Calculated properties

At the PBE level, HfSnS4 [Cmmm] (at 0.5 GPa) shows a calculated electronic band gap of 0.00 eV.
At the PW91 level, Ta2PSbS2 [Cm] (+1.5% shear strain between [010] and [100]) shows a mean density of states in a window of roughly ±0.2 eV centred on EF of 0.333 states/eV per atom.
At the GFN1-xTB (tight binding) level, Si2CN4 [Aea2] shows a calculated min. direct gap of 4.051 eV.
At the r2SCAN level, Ti2SrPbO6 [Amm2] shows a cell volume per atom of 12.3 A^3/atom.
At the PET-OMAD-S+D3(BJ) (machine-learned potential) level, Zn2Cd4S3Se3 [P3m1] shows a lowest optical phonon frequency at Γ (imaginary shown as negative) of 23.93 1/cm.
According to PBEsol, TlYBr4 [Cmmm] (+0.75% uniaxial strain along [001]) (remark: without LO-TO splitting) has a highest-frequency Γ mode without LO–TO splitting of 194 1/cm.
At the PET-MAD-S 1.6 (machine-learned potential) level, TaInLiP3 [Ama2] (remark: doubtful: it relaxed to a cell whose proportions differ from the given one's by over 8%; without LO-TO splitting) shows a highest-frequency Γ mode without LO–TO splitting of 393 1/cm.
At the PBE level, yttrium nickel borocarbide [I4/mmm] shows a mass density of 6.093 g/cm³, an average distance from each atom to its closest neighbor of 1.861 Å, a lattice parameter a of 3.545 Å, a lattice parameter c of 10.41 Å and a mean Y-site bond distance (CN = 4) of 2.507 Å. Measurements on it find a = 3.528, c = 10.546 Å (polycrystal, X-ray diffraction).
At the PBE level, CaAl2ZrO6 [P4/mmm] shows an electron effective mass of 0.62 mₑ.
At the PBEsol level, a sheet of BiIn2SbTe6 (-1% uniaxial strain along a shortest lattice vector) (remark: doubtful) shows an IP of 5.22 eV.
At the r2SCAN level, Re4SeTe7 [P3m1] shows a mean density of states in a window of roughly ±0.4 eV centred on EF of 0.499 states/eV per atom, a spin polarization near the Fermi level of 44.65 % and a largest local spin magnetic moment μ_spin of 0.981 Bohr magnetons.
At the HSE06 level, Hg2STe [P3m1] shows a calculated electronic band gap of 0.00 eV.
At the rev-vdW-DF2 level, HgCl2 [P42/nmc] shows a mass density of 5.367 g/cm³, an average distance from each atom to its closest neighbor of 2.540 Å, a lattice parameter a of 4.220 Å, a lattice parameter c of 9.432 Å and a mean Cl-site bond distance (CN = 2) of 2.540 Å. As measured, HgCl2 (Pnma) has a density of 5.42 g/cm³ (293 K).
According to PET-OMAD-S (machine-learned potential), Ga2YBN4 [Pm] (remark: without LO-TO splitting) has a highest-frequency Γ mode without LO–TO splitting of 1009 1/cm.
According to PBEsol, TaNbP2 [P1] has a cell volume per atom of 15.5 A^3/atom.
At the r2SCAN level, Cu3Au-type Rh3Hf (at 4 GPa) shows a lattice parameter a of 3.892 Å, a mass density of 13.72 g/cm³, an average distance from each atom to its closest neighbor of 2.752 Å, a shortest Hf nearest-neighbour distance of 2.752 Å, a longest Hf–X distance (X = first-shell neighbor) of 2.752 Å and a ΔV/V0 of -1.578 %. In the lab, Rh3Hf (Cu3Au type, Pm-3m) at ambient pressure shows a = 3.916 Å.
At the WC level, La2BiAlO6 [I4/m] (remark: doubtful: it includes the strain energy of another functional's geometry) shows an E_f of -2.68 eV atom⁻¹.
At the rigid-ion Morse (force field) level, SnTiO4 [Pnc2] (-2.4% uniaxial strain along [010]) shows a cell volume per atom of 11.0 A^3/atom.
According to GW (G0W0 from PBE), C [Fd-3m] (-1.5% biaxial strain in the (001) plane, other dimensions held) has a calculated min. direct gap of 7.357 eV. Measurements on unstrained C (diamond, Fd-3m) find a smallest direct gap of 7.3 eV (Γ25'v to Γ15c).
At the LDA level, zinc metastannate [R-3] (on the lattice of ZnGeO3) (remark: doubtful) shows a harmonic mean of the directional hole effective masses of 1.969 mₑ.
At the PBEsol level, MnZnS2 [Cm] shows a mean Zn-site bond distance (CN = 4) of 2.324 Å.
At the PBE level, Zn4Cd2S3Te3 [Cm] (+2% biaxial strain in the (001) plane) shows a strain energy of 4.577 meV atom⁻¹ and an average in-plane stress (σxx + σyy)/2 (tensile > 0) of 1.361 GPa.
According to HSE06@PBE, 2H-silicon carbide has a calculated min. direct gap of 5.060 eV. When SiC (3C, F-43m) is measured, the smallest direct gap is 6.0 eV (298 K).
According to PBEsol, Lu [P63/mmc] has an ab-plane ρ × λ of 13.49 10⁻¹⁶ Ω m² and a ρλ along the c-axis of 5.801 10⁻¹⁶ Ω m².
At the r2SCAN+rVV10 level, RePdS4 [Imma] shows a cell volume per atom of 19.3 A^3/atom.
According to HSE06@PBE, MoWS4 [Pm] (-0.5% biaxial strain in the (001) plane) has a calculated min. direct gap of 2.066 eV. Experimentally, unstrained MoWS4 (alloy, P63/mmc) has a smallest direct gap of 1.85 eV (photoluminescence).
At the PBEsol level, AgNi [R-3m] shows a cell volume per atom of 13.5 A^3/atom.
At the PBE level, rock-salt KCl [Fm-3m] shows a calculated min. direct gap of 5.053 eV. Measurements on it find a band gap of 8.4 eV (direct).
At the WC+SOC level, Cd4S3Se [P3m1] (at 2 GPa) shows a calculated min. direct gap of 0.545 eV.
According to r2SCAN, SnSiO4 [Pc] (+3% biaxial strain in the (001) plane) has a longest O–X distance (X = first-shell neighbor) of 1.628 Å and a strain component in the direction normal to (001) of -1.396 %.
According to PW91, Al3Ga2YN6 [P3m1] (+3% biaxial strain in the (11-20) plane) has an electron effective mass of 0.21 mₑ.
According to LDA, Cu5Ni2 [R-3m] (+2.4% biaxial strain in the (0001) plane) has a strain component in the direction normal to (0001) of -1.769 %.